Computed values

1. ScAuLiAl [F-43m]: BEEF-vdW E_f -0.58 eV/atom
2. tetragonal Tl2GeTe [I-42d, No. 122]: vdW-DF2 (remark: doubtful: it includes the strain energy of another functional's geometry) E_f 0.18 eV/atom
3. orthorhombic BaSr2FeO5 [Immm, No. 71], ferromagnetic: WC (remark: doubtful: it includes the strain energy of another functional's geometry) E_f -2.56 eV/atom
4. tetragonal WIrNi2Ge2 [P4mm, No. 99]: GGA-PBEsol E_f -0.05 eV/atom
5. chalcopyrite CdGeP2 [I-42d, No. 122]: optB88-vdW E_f -0.08 eV/atom; vs observed: formation enthalpy = -97.2 kJ/mol
6. C10H4F2O2Te [Pnma]: rVV10 E_f -0.27 eV/atom
7. hexagonal Nb2NiAl3 [P6_3/mmc, No. 194]: rev-vdW-DF2 (remark: doubtful: it includes the strain energy of another functional's geometry) E_f -0.52 eV/atom
8. monoclinic ordered Rb0.5K0.5Co2Te2 [C2/m, No. 12], ferromagnetic: LDA (remark: doubtful: it includes the strain energy of another functional's geometry) E_f -0.33 eV/atom
9. monoclinic BiSb3As4Se4 [Cm, No. 8]: rev-vdW-DF2 E_f -0.10 eV/atom
10. tetragonal ordered Hg0.5Cd0.5S0.75Se0.25 [P4/mmm, No. 123]: HSE06 (remark: doubtful: it includes the strain energy of another functional's geometry) E_f -0.30 eV/atom
11. tetragonal USnO4 [I4_1/amd, No. 141]: SevenNet-l3i5 (machine-learned potential) E_f -2.29 eV/atom
12. RaAg2SiS4 [I222]: r²SCAN E_f -1.05 eV/atom
13. orthorhombic FeB2 [Pmmn, No. 59]: RPA@PBEsol (remark: doubtful: it includes the strain energy of another functional's geometry) E_f -0.17 eV/atom
14. rhombohedral Pd3Cu2AgIn2 [R3m, No. 160]: r²SCAN E_f -0.30 eV/atom
15. hexagonal PdNi5 [P-62m, No. 189]: MS-B86bl (remark: doubtful: it includes the strain energy of another functional's geometry) E_f 0.07 eV/atom
16. BaBiAlS4 [C2/m]: PET-OMAD-S (machine-learned potential) E_f -1.08 eV/atom
17. tetragonal Ba4CuAgSc2O8 [I4/mmm, No. 139]: BLYP (remark: doubtful: it includes the strain energy of another functional's geometry) E_f -2.12 eV/atom
18. monoclinic C21H12OS2 [P2/c, No. 13]: rVV10 E_f -0.07 eV/atom
19. tetragonal Sr2LiPd4Sb3 [P-4m2, No. 115]: AM05 (remark: doubtful: it includes the strain energy of another functional's geometry) E_f -0.79 eV/atom
20. rhombohedral SrTiSb2 [R-3m, No. 166]: BLYP (remark: doubtful: it includes the strain energy of another functional's geometry) E_f -0.70 eV/atom
21. Pd2BiTe3 [P-3m1]: LDA (remark: doubtful: it includes the strain energy of another functional's geometry) E_f -0.33 eV/atom
22. tetragonal MnFe2Sn [P4/mmm, No. 123]: MACE-MPA-0 (machine-learned potential) (remark: doubtful: it relaxed to a cell whose proportions differ from the given one's by over 8%) E_f 0.09 eV/atom
23. monoclinic TaMo2S4 [C2/m, No. 12]: GGA-PBEsol E_f -0.86 eV/atom
24. monoclinic Pt2Ni3B2 [C2/m, No. 12]: GGA-PBEsol E_f -0.28 eV/atom
25. orthorhombic Ti2Cu7 [Fmmm, No. 69]: r²SCAN E_f -0.06 eV/atom
26. orthorhombic SrCd2Pt [Cmcm, No. 63]: PET-OMat-S (machine-learned potential) E_f -0.56 eV/atom
27. tetragonal USn [P4/mmm, No. 123]: OFR2 (remark: doubtful: it relaxed to a cell whose proportions differ from the given one's by over 8%) E_f 0.09 eV/atom
28. TaPtSe4 [P2/m]: r2SCAN+D3(BJ) E_f -0.56 eV/atom
29. tetragonal CuAgHgSiS4 [I-4, No. 82]: GGA-PBEsol E_f -0.40 eV/atom
30. orthorhombic LaCrO3 [Imma, No. 74]: GGA-PBEsol E_f -2.85 eV/atom; vs observed: LaCrO3 (Pnma): formation enthalpy = -1536 kJ/mol (298.15 K, from solid-state cell emf measured at 875-1175 K)
31. tetragonal MnFe4Pt15 [P4/mmm, No. 123]: r²SCAN E_f -0.34 eV/atom
32. triclinic ordered AuIn0.5Al0.5S0.5Se1.5 [P1, No. 1]: r²SCAN E_f -0.57 eV/atom